Calculated properties

## CdZnO2 in P3m1, (11-20) surface, 5.1 Å film
GGA-PBEsol results
calculated band-gap energy: 1.1 eV

## indium(I) iodide in Cmcm, (0 1 0) face, 6.2 Å slab
GGA-PBEsol results
EA: 2.7 eV

## CdAs in Pbca, (001) surface, 8.0 Å film
GGA-PBEsol results
mean distance to the closest neighbouring atom: 2.543 Å
vertical distance between the film's topmost and bottommost nuclei: 5.890 Å
minimum nearest-neighbour distance: 2.474 Å

## MgC2 in I4/mmm
SCAN results
remark: doubtful: it includes the strain energy of another functional's geometry
E$_{f}$: 0.3 eV per atom
expt.: MgC2 (P42/mnm): formation enthalpy = 21 kcal/mol (298 K)

## fluorite-type Al$_{2}$Cu, (1 1 0) face, 6.1 Å slab
PBEsol+D3 results
remark: doubtful: it includes the strain energy of another functional's geometry
surface formation energy: 1.7 J m-2

## LiInTaNbN4 in F222
GGA-PBEsol results
average nearest-neighbor distance around Nb (CN = 6): 2.183 Å

## Al4AsSb3 in Cm, neutral As vacancy, 32-atom cell, from the pure elements
GGA-PBEsol results
formation energy E$_{f}$: 3.6 eV

## Co2NiSi6 in P-3m1, (11-20) surface, 5.7 Å film
r2SCAN meta-GGA results
WF: 4.9 eV

## N$_{2}$NbTi in P$\bar{6}$m2
GGA-PBE results
mean density of states in a window of roughly ±0.2 eV centred on E$_{F}$: 0.475 states/eV per atom
average Fermi velocity: 3.567 10⁵ m/s
polycrystalline shear modulus in the Voigt-Reuss-Hill approximation: 159.5 GPa
Young's modulus (Voigt–Reuss–Hill average): 404.7 GPa
single-crystal elastic constant C11: 551.1 GPa
single-crystal elastic constant C12: 175.0 GPa

## Al$_{2}$Au$_{2}$EuK in Cm
MACE-MPA-0 (machine-learned potential) results
atomic volume: 25 Å³ per atom

## CdGeI$_{6}$ in P312
PBE+D3 results
remark: doubtful: it includes the strain energy of another functional's geometry
E$_{f}$: -0.5 eV per atom

## Mo$_{3}$Ta$_{2}$ in Fmmm, (0 1 0) face, 9.2 Å slab
GGA-PBE results
WF: 4.6 eV

## gray tin (tin), (1 1 1) face, hydrogen-terminated film, 15.1 Å thick
GGA-PBEsol results
mean density of states in a window of roughly ±0.2 eV centred on E$_{F}$: 0.030 states/eV per atom
surface energy referenced to the bulk and molecular H$_{2}$: 0.399 J m-2

## Al$_{3}$Li, slab model of the (100) surface, thickness ≈ 10 Å, In substituted for the outermost Al
DFT-LDA results
mean density of states in a window of roughly ±0.2 eV centred on E$_{F}$: 0.370 states/eV per atom

## A15 GaNb$_{3}$
PET-OMAD-S (machine-learned potential) results
atomic volume: 17 Å³ per atom
expt.: volume = 17.21 Å³/atom (diffraction)

## IrCo6 in R-3
WC results
mean density of states in a window of roughly ±0.4 eV centred on E$_{F}$: 1.434 states/eV per atom
spin polarization ratio near the Fermi energy: -25.10 %
largest atomic spin magnetic moment: 1.520 μ_B

## AlN$_{2}$Sc in Pmn2$_{1}$, neutral N vacancy (next to 3 Al and 1 Sc), supercell size: 32 atoms
GGA-PBEsol results
remark: doubtful: the moment doesn't fit the electron count, so bands are partly filled on this k-mesh
calculated largest E$_{g}$ near the Fermi energy: 1.193 eV
calculated energy gap between occupied and unoccupied states: 0.000 eV

## Na2Bi2SeS3 in Imm2
DFT-LDA results
average nearest-neighbor distance around Se (CN = 6): 2.863 Å

## fergusonite yttrium niobate, (0 1 0) face, 5.5 Å slab
r2SCAN+D3(BJ)-ATM results
surface formation energy: 1.4 J m-2

## beta-silicon nitride, (0001) face, 4.4 Å slab
r2SCAN meta-GGA results
EA: 4.4 eV
expt.: Si3N4 (amorphous): electron affinity = 2.1 eV

## stishovite (silica), (0 0 1) face, 8.1 Å slab
r2SCAN meta-GGA results
surface formation energy: 2.8 J m-2
expt.: SiO2 (phase not stated): mean surface energy = 0.287 J/m²

## GaInSe$_{2}$ in P6$_{3}$mc, free-standing 2D crystal, 2 layers thick
PBE+D3(BJ) results
calculated smallest valence-to-conduction band gap at the same k-point: 1.122 eV

## Ge$_{4}$NbSi$_{2}$Ta$_{2}$, slab model of the (001) surface, approximately 13 Å thick, indexed in the unit cell of the ordered structure
r2SCAN meta-GGA results
WF: 4.4 eV

## CGeSi$_{2}$ in P3m1, (11$\bar{2}$0) face, 8.7 Å slab
GGA-PBEsol results
mean density of states in a window of roughly ±0.2 eV centred on E$_{F}$: 0.230 states/eV per atom